Experiment gives Mn0.25NbS2 (alloy) an ordered moment of 3.4 μB (for Mn, 4.2 K).
Task: estimate the PBE result for Nb4MnS8 (P63/mmc, no. 194) (remark: not the ground state).
Answer: density of states within about 0.4 eV of the Fermi level 0.388 states/eV per atom, spin polarisation near the Fermi level 26.26 % and largest spin moment on one atom 3.169 μB

Task: estimate the PBE+U result for GdPt4P6 (C2/c).
Answer: formation energy -0.8 eV per atom

Q: What does SevenNet-l3i5 (machine-learned potential) give for CaCdGeP2 (P63mc, no. 186) (under uniaxial strain of -1% in the [11-20] direction)?
A: The volume is 24 Å³ per atom.

Q: What does PBE give for AuCu3-type YSn3 (Pm-3m, no. 221)?
A: The shear modulus (Hill average) is 17.07 GPa, the Young's modulus (Hill average) is 46.56 GPa, the elastic constant C11 is 68.75 GPa, the elastic constant C12 is 51.23 GPa, the elastic constant C44 is 26.62 GPa and the Drude plasma energy (mean over directions) is 7.275 eV.

Task: estimate the PET-MAD-S 1.6 (machine-learned potential) result for YScInN3 (C2/m, no. 12).
Answer: formation energy -1.4 eV per atom

Q: What does PET-MAD-S 1.6 (machine-learned potential) give for BiNb2Ge2Sb (P4mm) (-1.6% biaxial strain in the (100) plane)?
A: The volume is 19 Å³ per atom.

Q: What does PBEsol give for Si3Ge2Sn (P3m1, no. 156) (biaxially strained by +1% in the (0001) plane)?
A: The volume is 23 Å³ per atom.

Task: estimate the PBE result for Ti2NiSi3 (C222).
Answer: volume 14 Å³ per atom

Task: estimate the rev-vdW-DF2 result for MoSnS4 (P-6m2, no. 187).
Answer: lowest optical phonon at the zone centre (negative if imaginary) 33.40 cm⁻¹

Q: What does PET-OMAD-S (machine-learned potential) give for PtAu (P4/mmm, no. 123) (remark: without LO-TO splitting)?
A: The highest zone-center phonon is 176 cm⁻¹.

Task: estimate the PBEsol result for hcp Ba (P63/mmc).
Answer: density of states within about 0.4 eV of the Fermi level 1.681 states/eV per atom, Drude plasma energy (mean over directions) 2.521 eV, Drude plasma energy (in the basal plane) 2.569 eV, Drude plasma energy (along c) 2.423 eV, resistivity times mean free path, ρλ (mean over directions) 26.30 10⁻¹⁶ Ω m² and resistivity times mean free path, ρλ (in the basal plane) 25.78 10⁻¹⁶ Ω m²

Task: estimate the PBEsol result for Ag5CuGe2 (Pm).
Answer: density 9.655 g/cm³, mean distance to the nearest neighbour 2.749 Å, lattice constant a 4.919 Å, lattice constant b 4.552 Å, lattice constant c 5.747 Å and β of the conventional cell 90.94 °

Q: What does PBE+D3 give for Mg2AuCu3 (R-3m, no. 166) (remark: doubtful: it includes the strain energy of another functional's geometry)?
A: The formation energy is -0.2 eV per atom.

Q: What does PET-OMat-S (machine-learned potential) give for In3Ge (Fm-3m, no. 225)?
A: The volume is 26 Å³ per atom.

Task: estimate the r²SCAN result for PdAu6CuIn2 (P3m1, no. 156) (remark: doubtful: it includes the strain energy of another functional's geometry).
Answer: formation energy -0.1 eV per atom

Task: estimate the rSCAN result for CoNiGe2 (Pmn21, no. 31) (under +6.75% shear between [001] and [010]).
Answer: density of states within about 0.2 eV of the Fermi level 0.329 states/eV per atom

Task: estimate the PBE result for La5Sb3 (P63/mcm, no. 193) (keeping the La5Pb3 lattice).
Answer: density of states within about 0.4 eV of the Fermi level 1.127 states/eV per atom

When MgF2 (P42/mnm) is measured, the band gap is 12.4 eV (reflectance).
Task: estimate the GW (G0W0 from PBE) result for fluorite-type MgF2.
Answer: calculated band gap 10.3 eV

Task: estimate the PBEsol result for Pt3S2Se4 (P3m1, no. 156).
Answer: calculated band gap 0.0 eV

Task: estimate the PBE0@PBE result for Al2InGaO6 (P-3m1, no. 164) (under uniaxial strain of +1.5% in the [0001] direction).
Answer: calculated smallest direct gap 5.382 eV

Q: What does MACE-MPA-0 (machine-learned potential) give for MnFe3 (Pm-3m) (+0.5% biaxial strain in the (001) plane) (remark: without LO-TO splitting)?
A: The highest zone-center phonon is 162 cm⁻¹.

Task: estimate the r²SCAN result for V2InC (P63/mmc).
Answer: density of states within about 0.2 eV of the Fermi level 0.630 states/eV per atom

Q: What does MACE-MPA-0 (machine-learned potential) give for ordered Ga0.2Al0.8P (Imm2, no. 44) (P = 0.5 GPa)?
A: The volume is 21 Å³ per atom.

Experimentally, unstrained TiO2 (rutile, P42/mnm) has a band gap of 3.05 eV.
Q: What does HSE06 give for rutile TiO2 (under uniaxial strain of -2% in the [001] direction)?
A: The calculated band gap is 3.4 eV.

Task: estimate the PBE result for RbCr2O6 (Fd-3m, no. 227).
Answer: calculated band gap 0.0 eV

Q: What does r²SCANh give for RbScHf2O6 (Amm2) (at 7.5 GPa)?
A: The calculated band gap is 4.9 eV.

Q: What does PBEsol give for Cu3Pt (Imm2, no. 44) (keeping the Ru3Pt lattice)?
A: The density of states within about 0.2 eV of the Fermi level is 0.465 states/eV per atom, the mean Fermi velocity is 5.922 10⁵ m/s, the Drude plasma energy (mean over directions) is 6.003 eV and the resistivity times mean free path, ρλ (mean over directions) is 9.102 10⁻¹⁶ Ω m².

Task: estimate the PBE result for FePd6Au (P4/mmm, no. 123) (biaxially strained by +1.5% in the (110) plane, cell otherwise fixed).
Answer: density of states within about 0.2 eV of the Fermi level 1.002 states/eV per atom, spin polarisation near the Fermi level -34.85 %, largest spin moment on one atom 3.320 μB, energy relative to the unstrained cell 7.542 meV/atom and mean in-plane stress, positive in tension 5.082 GPa

Task: estimate the PBE result for TaCrP (Pnma).
Answer: largest spin moment on one atom 1.330 μB

Task: estimate the HSE06 result for HfSnSi2O8 (I-4m2, no. 119).
Answer: calculated smallest direct gap 4.265 eV

Measurements on unstrained SrTiO3 (perovskite, Pm-3m) find a smallest direct gap of 3.75 eV (ellipsometry).
Q: What does LDA give for cubic SrTiO3 (Pm-3m, no. 221) (biaxially strained by -4.5% in the (001) plane, cell otherwise fixed)?
A: The calculated smallest direct gap is 2.139 eV.

Q: What does LAK give for ZrTi2N3 (C2/m, no. 12) (ordered C2/m structure) (remark: doubtful: it includes the strain energy of another functional's geometry)?
A: The energy relative to the Immm order is -5.096 meV/atom.